Calculated properties

crystal & space group & case & functional & result & experiment \\
\hline
AuBiO₆Zr₂ & P4/mmm, No. 123 & under an applied pressure of 6 GPa & DFT-PBEsol & unit-cell parameter a 3.975 Å; c-axis lattice parameter 8.311 Å; density 8.655 g/cm^3; mean nearest-neighbor separation 2.174 Å; distance from zirconium to the closest atom in its first coordination shell 2.024 Å; first-shell Zr bond distance (max.) 2.104 Å & - \\
GeMoSi₅W₂ & Fmm2, No. 42 & (001) biaxial strain, ε = +0.8% & DFT (LDA) & unit-cell parameter a 4.560 Å; lattice constant b 13.70 Å; c-axis lattice parameter 7.809 Å; density 9.213 g/cm^3; mean nearest-neighbor separation 2.578 Å; distance from germanium to the closest atom in its first coordination shell 2.587 Å & - \\
ScTaO4 & P21 & +3% biaxial strain in the (100) plane & DFT-PBEsol & unit-cell parameter a 4.894 Å; lattice constant b 5.211 Å; c-axis lattice parameter 5.358 Å; density 7.148 g/cm^3; mean nearest-neighbor separation 2.024 Å; distance from tantalum to the closest atom in its first coordination shell 1.958 Å & - \\
Ti2CN & R-3m & +2.25% biaxial strain in the (0001) plane & DFT (LDA) & unit-cell parameter a 3.047 Å; c-axis lattice parameter 14.44 Å; density 5.222 g/cm^3; mean nearest-neighbor separation 2.131 Å; distance from nitrogen to the closest atom in its first coordination shell 2.133 Å; first-shell N bond distance (max.) 2.133 Å & - \\
Cd3ZnSe4 & P21 & +1% uniaxial strain along [001] & DFT (r2SCAN) & unit-cell parameter a 7.341 Å; lattice constant b 6.916 Å; c-axis lattice parameter 8.604 Å; density 5.462 g/cm^3; mean nearest-neighbor separation 2.556 Å; distance from selenium to the closest atom in its first coordination shell 2.457 Å & - \\
CdMnS₂ & Cm, No. 8 & - & DFT-PBEsol & unit-cell parameter a 6.952 Å; lattice constant b 12.05 Å; c-axis lattice parameter 6.545 Å; density 4.206 g/cm^3; mean nearest-neighbor separation 2.418 Å; angle between the a and c axes of the conventional cell 90.03 ° & - \\
Nb₂ReV & P2/m, No. 10 & -1% [010] uniaxial strain & DFT-PBEsol & unit-cell parameter a 2.769 Å; lattice constant b 4.380 Å; c-axis lattice parameter 5.187 Å; density 11.36 g/cm^3; mean nearest-neighbor separation 2.698 Å; distance from rhenium to the closest atom in its first coordination shell 2.701 Å & - \\
CoMoTa & P3m1, No. 156 & - & DFT-PBE & unit-cell parameter a 4.437 Å; c-axis lattice parameter 2.673 Å; density 12.24 g/cm^3; mean nearest-neighbor separation 2.673 Å & - \\
In₄N₃Sb & P3m1, No. 156 & under an applied pressure of 2 GPa & DFT (r2SCAN) & unit-cell parameter a 3.457 Å; c-axis lattice parameter 14.88 Å; density 6.718 g/cm^3; mean nearest-neighbor separation 2.235 Å; average distance from the In site to its first coordination shell 2.143 Å & - \\
AsB₂Cr₄Mn & I4/mcm, No. 140 & - & DFT-PBE & unit-cell parameter a 5.582 Å; c-axis lattice parameter 10.70 Å & - \\
GaAlAsSb & Pmm2 & - & DFT-PBEsol & unit-cell parameter a 4.179 Å; lattice constant b 4.179 Å; c-axis lattice parameter 5.912 Å; density 4.719 g/cm^3; mean nearest-neighbor separation 2.526 Å & - \\
beta-MoSi2 & P6222 & +1.2% biaxial strain in the (0001) plane & DFT-PBEsol & unit-cell parameter a 4.635 Å; c-axis lattice parameter 6.529 Å; density 6.239 g/cm^3; mean nearest-neighbor separation 2.549 Å; distance from silicon to the closest atom in its first coordination shell 2.544 Å; first-shell Si bond distance (max.) 2.697 Å & unstrained MoSi2 (CrSi2 type (C40), high-temperature, P6222): a = 4.605 Å; unstrained MoSi2 (β, CrSi2 type, P6222): density 6.32 g/cm³ \\
C₂MoReSe₂ & P2/m, No. 10 & - & DFT (LDA) & unit-cell parameter a 5.162 Å; lattice constant b 3.061 Å; c-axis lattice parameter 5.868 Å; density 8.594 g/cm^3; mean nearest-neighbor separation 2.163 Å; angle between the a and c axes of the conventional cell 104.7 ° & - \\
layered perovskite distrontium ruthenate & - & (001) biaxial strain, ε = -1.5% & DFT-PBEsol & unit-cell parameter a 3.773 Å; c-axis lattice parameter 12.80 Å; density 6.200 g/cm^3; mean nearest-neighbor separation 2.096 Å; distance from strontium to the closest atom in its first coordination shell 2.424 Å; first-shell Sr bond distance (max.) 2.676 Å & unstrained Sr2RuO4 (I4/mmm): a = 3.86, c = 12.729 Å (100 K, diffraction); unstrained Sr2RuO4 (K2NiF4 type, I4/mmm): density 5.911 g/cm³ \\
B1 zirconium nitride & - & - & DFT-PBEsol & unit-cell parameter a 4.552 Å; density 7.412 g/cm^3; mean nearest-neighbor separation 2.276 Å; distance from zirconium to the closest atom in its first coordination shell 2.276 Å; first-shell Zr bond distance (max.) 2.276 Å & a = 4.619 Å (cubic), density 7290 kg/m³ (theoretical, fully dense) \\
ordered Ga₀.₇₅Al₀.₂₅Sb & R3m, No. 160 & - & DFT-PBEsol & unit-cell parameter a 4.335 Å; c-axis lattice parameter 42.43 Å; density 5.216 g/cm^3; mean nearest-neighbor separation 2.650 Å & - \\